## potassium scandium fluoride (KSc2F7) (Cmmm)
SevenNet-0+D3(BJ) (machine-learned potential) results
volume: 14 Å³/atom

## La2OSeF2 (R-3m)
HSE06 results
volume: 18 Å³/atom

## Mg-Hf-Zr-In compound Mg6Hf2ZrIn3 (C2/m), at 8 GPa
MACE-MPA-0 (machine-learned potential) results
volume: 20 Å³/atom

## cerium lithium germanide (CeLiGe) (P6_3/mmc)
PET-OMat-S (machine-learned potential) results
volume: 22 Å³/atom

## yttrium scandium indium nitride (YSc2InN4) (I4/mmm)
PBEsol results
volume: 12 Å³/atom

## molybdenum phosphide (MoP) (P-6m2), +0.5% biaxial strain in the (0001) plane
PBEsol results
volume: 14 Å³/atom
expt.: unstrained MoP (P-6m2): volume = 14.35 Å³/atom (diffraction)

## Nb-V-Cr compound Nb3V2Cr (Cmmm), +3.6% biaxial strain in the (001) plane
PBEsol results
volume: 15 Å³/atom

## Hf3Se2S3Te (P1)
PET-OMat-S+D3(BJ) (machine-learned potential) results
volume: 24 Å³/atom